First-principles data

Calculations on Ag<sub>4</sub>Cu<sub>3</sub>Al (space group Pmm2) with r2SCAN meta-GGA yield an atomic volume of 15 Å³/atom.

With DFT (PBEsol), we obtain for BST 50/50 (space group P4/mmm) (biaxially strained by +1.2% in the (100) plane) an atomic volume of 12 Å³/atom.

With DFT (PBE), we obtain for cubic tungstia an atomic volume of 14 Å³/atom. Experiment gives WO3 (P21/c) a volume of 13.22 Å³/atom (diffraction).

With DFT (PBEsol), we obtain for Ga3Al3P5As (space group P3m1) an atomic volume of 21 Å³/atom.

With DFT (PBE), we obtain for niobium(IV) oxide (space group I4<sub>1</sub>/amd) an atomic volume of 12 Å³/atom. Experiment gives NbO2 (I41/a) a volume of 11.72 Å³/atom (diffraction).

With PET-OMat-S (machine-learned potential), we obtain for Pd2Co2GeSi3 (space group Pm) an atomic volume of 14 Å³/atom.

Calculations on SnSi<sub>3</sub> (space group P3m1) with MACE-MPA-0 (machine-learned potential) yield an atomic volume of 24 Å³/atom.

Calculations on PbSrTi<sub>2</sub>O<sub>6</sub> (space group Fm-3m) (+2% axial strain in the [001] direction) with r2SCAN meta-GGA yield an atomic volume of 12 Å³/atom.

With DFT (PBE), we obtain for Sr<sub>3</sub>Ni<sub>6</sub>P<sub>2</sub>As<sub>4</sub> (space group Immm) an atomic volume of 18 Å³/atom.

With r2SCAN meta-GGA, we obtain for LaSc2S4Br (space group P4/mmm) an atomic volume of 30 Å³/atom.

With MACE-MPA-0 (machine-learned potential), we obtain for cassiterite (tin(IV) oxide) an atomic volume of 13 Å³/atom. In experiments on it, the volume is 11.91 Å³/atom (diffraction).

Calculations on body-centered cubic elemental tantalum with DFT (PBE) yield an atomic volume of 18 Å³/atom. Experiment gives it a volume of 18.01 Å³/atom (diffraction).

With PBE+D3, we obtain for Sn<sub>2</sub>SSe<sub>3</sub> (space group P-3m1) (biaxially strained by -0.5% in the (0001) plane) an atomic volume of 26 Å³/atom.

With PET-MAD-S 1.6+D3(BJ) (machine-learned potential), we obtain for zinc tin trioxide (space group R3m) (biaxially strained by +2.4% in the (0001) plane) an atomic volume of 12 Å³/atom.

With SevenNet-0 (machine-learned potential), we obtain for cubic double perovskite strontium chromium rhenium oxide an atomic volume of 12 Å³/atom.

With DFT (PBEsol), we obtain for FeSeS (space group Pmn21) (-1.2% biaxial strain in the (100) plane) an atomic volume of 14 Å³/atom.